DFT results

orthorhombic Ni2RhAl5 (Imm2) / r²SCAN / theoretical density 5.620 g/cm3 / mean NN distance 2.589 Å / unit-cell parameter a 3.645 Å / length of lattice vector b 3.681 Å / lattice parameter c 15.64 Å / average Rh-site bond length (12 nearest neighbors) 2.678 Å
cubic VNi7 (Fm-3m) / GGA-PBEsol / near-Fermi-level density of states (DOS, window half-width ≈ 0.2 eV) 1.268 states/eV per atom / spin polarization near the Fermi level -39.21 % / maximum site-projected spin moment 0.581 μ_B / GH 103.5 GPa / VRH Young's modulus 270.6 GPa / elastic stiffness constant C11 314.0 GPa
trigonal LaZrPd2Ge2 (P-3m1) / r²SCAN / theoretical Eg 0.0 eV
SeO2 (Fm-3m) / BEEF-vdW / polycrystalline shear wave velocity 2.964 km/s / Debye temperature ΘD from the average sound velocity 444.2 K
orthorhombic TaMoAsBi (Imm2) / LAK / near-Fermi-level density of states (DOS, window half-width ≈ 0.2 eV) 0.623 states/eV per atom / ⟨vF⟩ 4.010 10⁵ m/s
cinnabar (HgS) (P3221) / rev-vdW-DF2 / mean atomic volume 24 Å^3/atom; vs measured: volume = 23.55 Å³/atom (diffraction)
trigonal ordered Ba0.5Sr0.5ZnSn (P-3m1) / r²SCAN / heat of formation -0.6 eV per atom
rhombohedral ordered AlP0.4As0.2Sb0.4 (R3m), ordered, space group R3m, 21% unlike pairs / GGA-PBEsol (remark: doubtful: the gap is so narrow that the bands may be crossed or inverted) / theoretical Eg 0.1 eV
orthorhombic Mo3Pt5 (Pbam) / BEEF-vdW / near-Fermi-level density of states (DOS, window half-width ≈ 0.4 eV) 1.083 states/eV per atom / energy relative to the P4/mmm phase 94.66 meV per atom
Cd3Hg2ZnS6 (P3m1) / MACE-MPA-0 (machine-learned potential) / lowest q = 0 optical phonon frequency ν_opt (minus sign if imaginary) 21.34 1/cm
A15 Nb3Al, pressurized to 4.5 GPa / AM05 / near-Fermi-level density of states (DOS, window half-width ≈ 0.2 eV) 1.460 states/eV per atom
trigonal NaPtO6I (P312) / WC / theoretical Eg 1.8 eV